DFT results

revPBE+D3 gives AlInCdO4 [R3m] (+0.8% equibiaxial strain in (11-20)) a conduction-band effective mass of 0.23 m₀.

DFT (PBE) predicts that TaNbW2Mo2 [Amm2] (-1.6% biaxial strain in the (100) plane) has a N(E) within ~0.2 eV of EF of 0.468 states/eV per atom.

DFT (PBE) predicts that TiGeO4 [Cmmm] has an atomic volume of 10.3 Å³ per atom.

DFT-LDA gives BaTaS3 [P63/mmc] a N(E) within ~0.2 eV of EF of 0.279 states/eV per atom.

DFT (r2SCAN) gives Ga2BaH2 [P-3m1] (+3% uniaxial strain parallel to [0001]) an atomic volume of 17.9 Å³ per atom. Experimentally, unstrained Ga2BaH2 (P-3m1) has a volume of 17.40 Å³/atom (diffraction).

PBE0@PBE predicts that HfY2SiO7 [Cm] has a calculated E_gap of 7.24 eV.

HSE03 gives AlN [P-6m2] a calculated E_gap of 2.79 eV. In experiments on AlN (wurtzite, P63mc), the band gap is 6.1 eV (single crystal, 1.7 K, optical reflectance plus estimated exciton binding energy).

DFT (PBE) predicts that Bi [Pmma] (remark: doubtful) has a N(E) within ~0.4 eV of EF of 0.544 states/eV per atom.

DFT (PBEsol) predicts that WTaN2 [P4/mmm] (remark: doubtful) has a mean magnitude of the group velocity on the Fermi surface of 6.910 10⁵ m/s.

DFT (PBEsol) predicts that 2H-InCuO2 [P63/mmc] has a bulk modulus of 135 GPa.

DFT (PBEsol) predicts that zinc-blende ZnO (remark: doubtful) has a mean clamped-ion dielectric constant of 6.200 and a directionally averaged long-wavelength refractive index of 2.490. Measurements on ZnO (P63mc) find an electronic permittivity of 3.7. Measurements on ZnO (zincite, P63mc) find a refractive index of 2.013 (at 589 nm).

GFN1-xTB (tight binding) gives WMoS3Se [P3m1] (-1.2% biaxial strain in the (0001) plane) (remark: doubtful: it relaxed to a cell whose proportions differ from the given one's by over 8%) a conduction-band effective mass of 0.90 m₀.

DFT (PBEsol) predicts that ZnCdGeO4 [Imma] (+1% equibiaxial strain in (010)) (remark: doubtful) has a hole effective mass (harmonic mean over directions) of 2.699 m₀.

GFN1-xTB (tight binding) gives ordered Ge0.25Si0.75 [R3m] (-0.75% equibiaxial strain in (0001)) a ΔE vs. the undeformed cell of 1.406 meV per atom and an average in-plane stress (tensile positive) of -1.339 GPa.

MACE-MPA-0 (machine-learned potential) predicts that Ga2YN3 [P-3m1] has a G_Hill of 39.38 GPa, a polycrystalline Young's modulus (Hill) of 109.4 GPa, an elastic stiffness coefficient c11 of 256.6 GPa, an elastic stiffness coefficient c12 of 119.1 GPa, an elastic stiffness coefficient c13 of 92.30 GPa and an elastic stiffness coefficient c33 of 368.0 GPa.

DFT-LDA gives TaBSn2 [P3m1] a calculated E_gap of 0.00 eV.

DFT (PBE) predicts that MgCu2Te2 [P-4m2] has an enthalpy of formation of -0.27 eV atom⁻¹.

PET-OMat-S (machine-learned potential) predicts that ordered Hf0.5Zr0.5O2 [I-4m2] (+4.5% shear, axes [110] and [001]) has a ΔE vs. the undeformed cell of 2.449 meV per atom and a shearing stress (τ) of 1.171 GPa.

rev-vdW-DF2 predicts that Ge2C [I4/mmm] has a crystal density of 5.797 g/cm³, an average nearest-neighbor distance of 2.415 Å, a lattice parameter a of 2.902 Å, a c-axis length of 10.70 Å and an average distance from the C site to its 8 nearest neighbors of 2.415 Å.

DFT-LDA predicts that AlSbO4 [P3121] has a conduction-band effective mass of 0.47 m₀.

SevenNet-0 (machine-learned potential) predicts that NiAg2LuO4 [C2/m] has an atomic volume of 14.1 Å³ per atom.

DFT (r2SCAN) predicts that InAg3O2 [Cmme] has a crystal density of 7.035 g/cm³, an average nearest-neighbor distance of 2.109 Å, a lattice parameter a of 6.184 Å, a b lattice parameter of 8.016 Å, a c-axis length of 8.959 Å and an average distance from the Ag site to its 2 nearest neighbors of 2.083 Å.

AM05 predicts that rock-salt HfN [Fm-3m] has an atomic volume of 11.3 Å³ per atom. Experiment gives it a volume of 11.53 Å³/atom (diffraction).

DFT (r2SCAN) predicts that NbZrBa2O6 [P4/mmm] (initial structure: P4/mmm) has a N(E) within ~0.2 eV of EF of 0.234 states/eV per atom.